First-principles data

Calculations on ε-HfH2 (I4/mmm) with SevenNet-l3i5 (machine-learned potential) yield an E_form of -0.5 eV atom⁻¹. In experiments on it, the formation enthalpy is -132.7 kJ/mol.
With vdW-DF-cx, we obtain for intermetallic TaWMoRh (F-43m) an E_form of 0.0 eV atom⁻¹.
Calculations on KO3Br (R3m) with MACE-MPA-0+D3(BJ) (machine-learned potential) yield an E_form of -0.9 eV atom⁻¹. When it is measured, the formation enthalpy is -86.1 kcal/mol (298 K).
With MS2, we obtain for ordered GaAs0.75Sb0.25 (I-42m) (remark: doubtful: it includes the strain energy of another functional's geometry) an E_form of -0.3 eV atom⁻¹.
With PET-OMat-S (machine-learned potential), we obtain for β-brass (CuZn) (Pm-3m) an E_form of -0.1 eV atom⁻¹. Experiment gives it a formation enthalpy of -0.1215 eV/atom (β′, 298 K).
Calculations on the tantalum niobium carbide TaNbC (P3m1) (SL with (m, n) = (1, 1)) with PET-OMat-S (machine-learned potential) yield an E_form of -0.6 eV atom⁻¹.
Calculations on TiSiC2 (P-4m2) with PBEsol yield an E_form of 0.0 eV atom⁻¹.
Calculations on NaPCO (R3m) with LDA yield an E_form of -0.5 eV atom⁻¹.
With PBEsol, we obtain for cubic perovskite cesium strontium chloride an E_form of -2.3 eV atom⁻¹.
Calculations on intermetallic AgCuAl2 (P3m1) with SevenNet-0 (machine-learned potential) yield an E_form of 0.0 eV atom⁻¹.
With LDA, we obtain for HfSiO4 (I41/amd) an E_form of -3.6 eV atom⁻¹. In experiments on HfSiO4 (I41/amd), the formation enthalpy is -2050 kJ/mol (powder, 298 K, drop solution calorimetry).
Calculations on Li2AlGaTe4 (I-4) with PBEsol yield an E_form of -0.6 eV atom⁻¹.
With PBE, we obtain for intermetallic Cr3Mo (Fm-3m) (remark: doubtful: it includes the strain energy of another functional's geometry) an E_form of 0.1 eV atom⁻¹.
With PBE, we obtain for Sr2MoWO8 (I-4) an E_form of -2.6 eV atom⁻¹.
With LDA, we obtain for intermetallic NbRuPtAl (P4mm) an E_form of -0.6 eV atom⁻¹.
Calculations on In3P2As (I-4m2) with PET-OMAD-S (machine-learned potential) yield an E_form of -0.2 eV atom⁻¹.
Calculations on the hafnium zirconium titanium nitride Hf2ZrTiN4 (I-4m2) with PBEsol yield an E_form of -1.9 eV atom⁻¹.
Calculations on intermetallic AuIn2 (Fm-3m) with PET-OMat-S (machine-learned potential) yield an E_form of -0.3 eV atom⁻¹. In experiments on it, the formation enthalpy is -18 kcal/mol (298.15 K).
With PBEsol, we obtain for the zirconium tungsten carbide ZrWC (P3m1) an E_form of -0.4 eV atom⁻¹.
With LAK, we obtain for GaAlPSb (P3m1) (remark: doubtful: it includes the strain energy of another functional's geometry) an E_form of -0.4 eV atom⁻¹.
With r2SCAN, we obtain for half-Heusler MgNiBi (remark: doubtful: it includes the strain energy of another functional's geometry) an E_form of -0.2 eV atom⁻¹.
Calculations on intermetallic HfAu2Zn (Fm-3m) with LDA yield an E_form of -0.5 eV atom⁻¹.
With MACE-MPA-0+D3(BJ) (machine-learned potential), we obtain for cubic caesium cadmium chloride (Pm-3m) an E_form of -1.7 eV atom⁻¹. In the lab, CsCdCl3 (6-layer polytype, P63/mmc) shows a formation enthalpy of -873 kJ/mol (powder, 298.1 K, solution calorimetry).
Calculations on the cadmium zinc oxide CdZn2O3 (I4/mmm) with PBEsol yield an E_form of -1.2 eV atom⁻¹.